DFT results

BAlSb2 in P3m1 / DFT-LDA / lowest q = 0 optical phonon frequency ν_opt (minus sign if imaginary): 50.60 cm^-1
HgZn4Se4Te in Imm2, +2.4% (001) biaxial strain / GGA-PBEsol / computed smallest direct gap: 0.302 eV
Cd2Zn2S3Se in P3m1 / GGA-PBEsol / effective mass of electrons: 0.12 m₀
WGe2SiO8 in C2/m / SevenNet-0+D3(BJ) (machine-learned potential) / Voigt–Reuss–Hill shear modulus: 106.5 GPa / Young's modulus (Voigt–Reuss–Hill average): 274.3 GPa
Sn2CGe in Cm / RPBE+SOC / electronic density of states near the Fermi level (within about 0.2 eV): 0.087 states/eV per atom
TiSi in Cmmm, Amm2 starting geometry / GGA-PBE / mean atomic volume: 15 Å^3/atom
ZnSiO3 in Imm2 / rigid-ion Morse (force field) (remark: without LO-TO splitting) / maximum zone-center phonon frequency (no LO-TO splitting): 972 cm^-1
Mg4VN4 in P-43m, +2.4% (001) biaxial strain / GGA-PBE / electronic density of states near the Fermi level (within about 0.2 eV): 0.327 states/eV per atom / spin polarisation of the electronic states near the Fermi level: 99.97 % / highest spin magnetic moment among all atomic sites: 0.850 μB
HfTiSi4 in F222 / GGA-PBE / ΔH_f: -0.5 eV/atom
InB2N3, sheet, +0.75% uniaxial strain in its plane, at right angles to a shortest lattice vector / DFT-LDA / E_vac − E_CBM: 2.2 eV
Ti2IrCu in P21/m / rev-vdW-DF2 / electronic density of states near the Fermi level (within about 0.2 eV): 0.893 states/eV per atom
GeSi5 in Imm2, [100]–[001] shear strain: +3.6% / GFN1-xTB (tight binding) (remark: doubtful: the gap is so narrow that the bands may be inverted) / effective mass of electrons: 0.34 m₀
NiAs2 in C2/c, +3% uniaxial strain along [001], other dimensions held / GGA-PBEsol / lowest q = 0 optical phonon frequency ν_opt (minus sign if imaginary): 46.79 cm^-1
ScInN2 in R-3m, +3.6% (0001) biaxial strain / GGA-PBE / mean atomic volume: 13 Å^3/atom
TaWReP3 in Cm / r²SCAN / ΔH_f: -0.5 eV/atom
SiO2 in P3_121, pressurized to 9 GPa / GGA-PBE / density ρ: 2.971 g/cm3 / average nearest-neighbor distance: 1.616 Å / minimum nearest-neighbour distance for Si: 1.616 Å [lab value: SiO2 (β-quartz (low-temperature, trigonal), P3121) at ambient pressure: density 2.65 g/cm³ (298 K)]
Ge3C in P3m1 / AM05 / electronic density of states near the Fermi level (within about 0.2 eV): 0.138 states/eV per atom
W4Ti in R-3m / GGA-PBE (remark: doubtful: it includes the strain energy of another functional's geometry) / ΔH_f: -0.1 eV/atom
Fe4GeSi3 in R3 / DFT-LDA / mean atomic volume: 11 Å^3/atom
wurtzite AlSb in P6_3mc / GW (G₀W₀@PBEsol) / computed bandgap energy: 1.5 eV [lab value: AlSb (phase not stated): band gap 1.6 eV (indirect, conduction minimum near X)]
WSeTe, two-dimensional (2D) nanosheet, uniaxial strain of +1% parallel to the shortest primitive vector / Stillinger-Weber (force field) / strain energy: 1.071 meV per atom / σ_2D (uniaxial, tensile positive): 1.008 N/m
TiMoTe4 in C2/m, under uniaxial strain of +2% in the [010] direction, other dimensions fixed / rev-vdW-DF2 / electronic density of states near the Fermi level (within about 0.4 eV): 0.731 states/eV per atom / strain energy: 3.004 meV per atom / axial stress under uniaxial loading (tensile positive): 1.873 GPa
SnSe in F-43m / r2SCAN+rVV10 / mean atomic volume: 37 Å^3/atom [lab value: SnSe (Fm-3m): volume 27.27 Å³/atom (diffraction)]
C2Si3 in Cm, -3.6% uniaxial strain along [100] / revPBE / computed bandgap energy: 0.0 eV